{"formula": "orthorhombic CuCdVO4", "sg": "Cmcm", "xc": "r2SCAN meta-GGA", "magnetic moment [μB/atom]": 0.00}
{"formula": "monoclinic Hf8Si7Ge", "sg": "C2/m", "xc": "PW91", "remark": "doubtful: it includes the strain energy of another functional's geometry", "formation energy per atom [eV atom⁻¹]": -0.42}
{"formula": "Hf2ZrS5Te", "sg": "P3m1", "case": "+0.8% biaxial strain in the (0001) plane", "xc": "PBE+D3(BJ)", "perpendicular strain ε⊥ along the (0001) normal [%]": -0.362}
{"formula": "monoclinic GdGa3O6", "sg": "Cm", "case": "on the lattice of InGa3O6", "xc": "MACE-MPA-0 (machine-learned potential)", "frequency of the lowest Γ-point optical mode (negative values denote imaginary frequencies) [cm⁻¹]": -54.03}
{"formula": "rutile tin(IV) oxide", "sg": "P42/mnm", "case": "started as rutile", "experimental value": "C44 = 103.1 GPa (single crystal, 300 K)", "xc": "r2SCAN meta-GGA", "elastic stiffness constant C44 [GPa]": 99.51}
{"formula": "CdHgSTe", "sg": "R3m", "xc": "PET-OMAD-S (machine-learned potential)", "bulk modulus K [GPa]": 46}
{"formula": "trigonal W4Se7Te", "sg": "P3m1", "case": "-1.5% biaxial strain in the (0001) plane", "xc": "GFN1-xTB (tight binding)", "harmonic mean of the directional hole effective masses [m₀]": 0.695, "strain energy per atom [meV atom⁻¹]": 5.468, "avg. in-plane stress (+ = tension) [GPa]": -3.208}
{"formula": "trigonal V5Mn5Si6", "sg": "P31m", "case": "on the lattice of Nb5Mn5Si6", "xc": "r2SCAN meta-GGA", "remark": "doubtful", "density of states within about 0.4 eV of the Fermi energy [states/eV per atom]": 0.493, "spin polarisation of the electronic states near the Fermi level [%]": 1.63, "maximum local spin moment [μ_B]": 3.537}
{"formula": "tetragonal Sr2HfZrO6", "sg": "P4/mbm", "xc": "DFT-LDA", "volume [Å³/atom]": 13.2}
{"formula": "CdTiCl6", "case": "atomically thin sheet, +2.4% biaxial strain in its plane", "xc": "RPBE", "strain energy per atom [meV atom⁻¹]": 3.340, "avg. in-plane σ2D (tension > 0) [N/m]": 0.609}
{"formula": "monoclinic Sr2PdZnSi6", "sg": "Cm", "case": "at 5 GPa", "xc": "PET-OMat-S (machine-learned potential)", "volume [Å³/atom]": 18.1}
{"formula": "trigonal K2PdC2", "sg": "P-3m1", "case": "on the lattice of Rb2PdC2", "xc": "DFT (PBEsol)", "mean nearest-neighbour distance [Å]": 2.156, "⟨d⟩ from the K site to its 12 NNs [Å]": 3.492}
{"formula": "trigonal In3GaAl2N6", "sg": "P3m1", "xc": "DFT (PBEsol)", "computed band gap Eg [eV]": 0.20}
{"formula": "orthorhombic CsInOS", "sg": "Pmm2", "xc": "DFT (PBE)", "computed band gap Eg [eV]": 0.30}
{"formula": "trigonal Cd4S3Se", "sg": "P3m1", "case": "-1% biaxial strain in the (0001) plane", "xc": "DFT (PBE)", "unit-cell edge length a [Å]": 4.203, "c-axis length [Å]": 13.96, "density [g cm⁻³]": 4.858, "mean nearest-neighbour distance [Å]": 2.577, "minimum first-shell distance around Se [Å]": 2.638, "distance from Se to its farthest first-shell neighbor [Å]": 2.681}
{"formula": "trigonal AuCu7In4", "sg": "P-3m1", "xc": "r2SCAN meta-GGA", "formation energy per atom [eV atom⁻¹]": 0.03}
{"formula": "rhombohedral LiIn3O2", "sg": "R-3m", "xc": "DFT (PBEsol)", "remark": "doubtful", "c-axis length [Å]": 7.452}
{"formula": "trigonal MgZnO2", "sg": "P-3m1", "case": "-1.2% uniaxial strain along [11-20]", "xc": "PET-MAD-S 1.6 (machine-learned potential)", "volume [Å³/atom]": 9.4}
{"formula": "trigonal InBN2", "sg": "P3m1", "xc": "DFT (PBE)", "CBM effective mass [m₀]": 0.16}
{"formula": "orthorhombic Na4Mg2SeS3", "sg": "Fmm2", "case": "+4.5% uniaxial strain along [010]", "xc": "WC", "computed smallest direct gap [eV]": 2.430}
{"formula": "tetragonal NbRu2Al", "sg": "P4/mmm", "xc": "SevenNet-l3i5 (machine-learned potential)", "bulk modulus K [GPa]": 253}
{"formula": "Rb2Au2Hf2PN3", "sg": "Fmm2", "xc": "PET-OMAD-S (machine-learned potential)", "formation energy per atom [eV atom⁻¹]": -0.53}
{"formula": "rhombohedral Ge5SiN8", "sg": "R-3m", "case": "+3% biaxial strain in the (0001) plane", "xc": "DFT (PBE)", "perpendicular strain ε⊥ along the (0001) normal [%]": -0.724}
{"formula": "trigonal ScLuIn2O6", "sg": "P-3m1", "xc": "MACE-MPA-0 (machine-learned potential)", "G_Hill [GPa]": 56.11, "Hill-averaged Young's modulus [GPa]": 150.1, "elastic stiffness constant C11 [GPa]": 236.6, "elastic stiffness constant C12 [GPa]": 149.4, "elastic stiffness constant C13 [GPa]": 101.7, "elastic stiffness constant C33 [GPa]": 215.3}
{"formula": "monoclinic AsPN2Cl4", "sg": "Cm", "xc": "PBE+D3(BJ)", "volume [Å³/atom]": 23.8}
{"formula": "defect chalcopyrite zinc gallium telluride", "sg": "I-4", "experimental value": "density = 5.67 g/cm³ (defect chalcopyrite, structure uncertain), a = 5.937, c = 11.87 Å (defect chalcopyrite, 298 K, structure type marked uncertain)", "xc": "DFT (PBEsol)", "density [g cm⁻³]": 5.734, "mean nearest-neighbour distance [Å]": 2.635, "unit-cell edge length a [Å]": 5.930, "c-axis length [Å]": 11.78, "⟨d⟩ from the Te site to its 3 NNs [Å]": 2.638}
{"formula": "GeSi5N8", "sg": "Pm", "case": "+1% biaxial strain in the (010) plane", "xc": "GFN1-xTB (tight binding)", "strain energy per atom [meV atom⁻¹]": 2.741, "avg. in-plane stress (+ = tension) [GPa]": 3.756}
{"formula": "fcc nickel", "experimental value": "density = 8.85 g/cm³ (fcc), a = 3.52 Å (cubic, 300 K)", "xc": "DFT (PBEsol)", "density [g cm⁻³]": 9.401, "mean nearest-neighbour distance [Å]": 2.447, "unit-cell edge length a [Å]": 3.461, "shortest distance between nickel and a neighbouring atom [Å]": 2.447}
{"formula": "tetragonal zirconium oxide (ZrO2)", "sg": "P42/nmc", "case": "-1.5% biaxial strain in the (001) plane, other dimensions held", "experimental value": "unstrained ZrO2 (tetragonal, P42/nmc): band gap = 5.8 eV", "xc": "GW (G₀W₀@PBE)", "computed band gap Eg [eV]": 5.64}
{"formula": "trigonal lanthanum yttriate (LaYO3)", "sg": "P-3m1", "case": "+3% biaxial strain in the (0001) plane", "xc": "DFT (PBEsol)", "remark": "doubtful", "harmonic mean of the directional hole effective masses [m₀]": 2.574}
{"formula": "orthorhombic CaZn3O4", "sg": "Amm2", "case": "-1% biaxial strain in the (010) plane", "xc": "HSE06@PBE", "computed band gap Eg [eV]": 2.98}
{"formula": "trigonal MgAl2CGe", "sg": "P3m1", "case": "-2.4% uniaxial strain along [0001]", "xc": "r2SCAN meta-GGA", "computed band gap Eg [eV]": 0.00}